Simulation summary

Calculations on scheelite-type VScO4 ((001) in-plane biaxial strain of +1%, no out-of-plane cell relaxation) with PBEsol yield an energy relative to the unstrained cell of 2.571 meV/atom and a mean in-plane stress, positive in tension of 4.199 GPa.
With DD-RSH-CAM, we obtain for PbH3BrClF in Pnma (pressure: 2 GPa) a calculated smallest direct gap of 5.237 eV.
With PET-OMat-S (machine-learned potential), we obtain for CuOsSc2 in P4/mmm a volume of 17.1 Å³/atom.
With GAM, we obtain for TaFeBa2O6 in P4/mmm ((001)-plane biaxial strain: +0.8%) (remark: not the ground state) a volume of 14.2 Å³/atom.
With LDA, we obtain for Ge6Si5C5 in Cm (pressure: 6 GPa) a density of states within about 0.4 eV of the Fermi level of 0.220 states/eV per atom.
With LDA, we obtain for Rh2Pd3 in R-3m a density of states within about 0.2 eV of the Fermi level of 1.746 states/eV per atom.
With LDA, we obtain for Fe7Si in I4/mmm an orbital moment of the most magnetic element of 0.039 μB, a Poisson's ratio (Hill average) of 0.297, a longitudinal speed of sound in a polycrystal of 6.953 km/s, a transverse speed of sound in a polycrystal of 3.733 km/s and an elastic Debye temperature of 570.2 K.
Calculations on W2AgLaO8 in I-4 (uniaxial strain ε = +1.5% along [110]) with HSE06 yield a lattice constant c of 11.59 Å, a density of 7.169 g/cm³, a mean distance to the nearest neighbour of 1.909 Å, a shortest distance from Ag to its first shell of neighbours of 2.557 Å, a longest distance from Ag to its first shell of neighbours of 2.694 Å and a mean transverse strain of -0.495 %.
Calculations on SnSr2O4 in P4_2/ncm (uniaxial strain ε = -1% along [001]) with PBEsol0 yield a calculated band gap of 5.28 eV. Experimentally, unstrained SnSr2O4 (Cmce) has an optical gap of 4.6 eV (roughly, at an unstated temperature, by optical absorption).
Calculations on Ni6Rh3V2Ta in C2/m ((100)-plane biaxial strain: +3%) with HISS yield a density of states within about 0.4 eV of the Fermi level of 0.420 states/eV per atom.
Calculations on PtRuP in F-43m with LDA yield an energy of formation of -0.52 eV/atom.
Calculations on BiYRbH in R3m with r2SCAN yield a calculated smallest direct gap of 1.946 eV.